First-principles data

1. HgTe (F-43m, No. 216), -2.4% equibiaxial strain in (001): PBEsol V/N 34.1 Å³/atom; vs lab value: unstrained HgTe (F-43m): volume = 34.01 Å³/atom (diffraction)
2. AgLi3Cl4 (R3m, No. 160), (0001) plane strained biaxially by +2%, remaining dimensions unchanged: PBEsol E(ε) − E(0) 2.780 meV atom⁻¹, mean in-plane stress (negative in compression) 1.002 GPa
3. RhYBC (P4/nmm, No. 129): r2SCAN+SOC V/N 13.2 Å³/atom
4. cubic BaF2 (Fm-3m), -2% biaxial strain in the (001) plane: PBEsol mass per unit volume 5.162 g/cm3, average nearest-neighbor distance ⟨dNN⟩ 2.637 Å, minimum distance from F to its nearest neighbors 2.637 Å, maximum first-shell bond length around fluorine 2.637 Å, out-of-plane strain normal to (001) 1.933 %; vs lab value: unstrained BaF2 (CaF2 type, Fm-3m): density = 4.9 g/cm³ (powder, 300 K, X-ray diffraction)
5. TaAs (I41md, No. 109): PBEsol C44 86.62 GPa, frequency of the highest optical mode at Γ in the computed cell 281.1 cm-1, VRH Poisson's ratio 0.276, speed of sound (longitudinal, polycrystalline) 5.121 km s⁻¹, vt (polycrystal) 2.847 km s⁻¹, Debye temperature from elastic constants 366.5 K
6. HfB (Cmcm, No. 63): PBEsol bulk modulus 206 GPa
7. PbSnCd2Ge2P2As2 (P1, No. 1), +0.8% equibiaxial strain in (100): rVV10 DOS near EF (about ±0.2 eV) 0.129 states/eV per atom
8. BeCdHg3S5 (R3m): PBEsol softest optical mode frequency at q = 0 (negative if unstable) 19.39 cm-1
9. Ti3HfS8 (R-3m, No. 166): r2SCAN enthalpy of formation -1.57 eV per atom
10. LaAlIn2O6 (R-3): PBEsol bulk modulus 132 GPa
11. AgLaOSe (P4/nmm, No. 129): r2SCAN+D3(BJ) V/N 19.7 Å³/atom
12. GaRuMg (I4mm, No. 107): r2SCAN Debye temperature from elastic constants 399.1 K
13. GaLa3O (P4/mmm, No. 123): SCAN+rVV10 enthalpy of formation -1.50 eV per atom
14. Ba2Zn2SiPb (P-6m2, No. 187): r2SCAN V/N 30.0 Å³/atom
15. PdWTiHf (P4mm, No. 99): PBEsol bulk resistivity at room temperature 18.1 μΩ cm
16. Pt2TiSc (P4/mmm, No. 123): PBEsol softest optical mode frequency at q = 0 (negative if unstable) 71.87 cm-1
17. Ti4N3 (Cmmm, No. 65), -1.5% uniaxial strain parallel to [010]: MACE-MPA-0 (machine-learned potential) V/N 10.8 Å³/atom
18. ScInRb2S4 (P2/m, No. 10): PBEsol calculated electronic band gap 1.34 eV
19. Ga2AuCu3Ca4 (Cm, No. 8), -1% equibiaxial strain in (001): rev-vdW-DF2 calculated electronic band gap 0.00 eV
20. ZrHfO4 (I-4m2, No. 119): PBEsol calculated minimum vertical band gap 4.253 eV
21. TlNaSe2S (Cm, No. 8): r2SCAN enthalpy of formation -0.51 eV per atom
22. Ti2ScKO6 (Imm2, No. 44): HSE06+BSE ground-state direct-exciton binding energy 0.473 eV, lowest dipole-allowed exciton energy 3.511 eV, refractive index at 589 nm including excitonic effects 2.523
23. Sn2Sb2Te3Se2 (Cm): HSE06 (remark: doubtful: the cell and its end members may not have kept one structure) formation energy referenced to the Cm phases of Sn2Sb2Se5 and Sn2Sb2Te5 23.86 meV atom⁻¹
24. PdTaTe3S (Cm, No. 8), in the PtPdTe3S lattice: rVV10 softest optical mode frequency at q = 0 (negative if unstable) 44.74 cm-1